How well do first-principles methods describe NaC6H3O4N2·2H2O (P-1)?

### Volume
| source | value | notes |
|---|---|---|
| measured | 10.24 Å³/atom | 295 K, diffraction |
| DFT-r2SCAN | 10.09 Å³/atom | calculated |
| r2SCAN+rVV10 | 9.68 Å³/atom | calculated |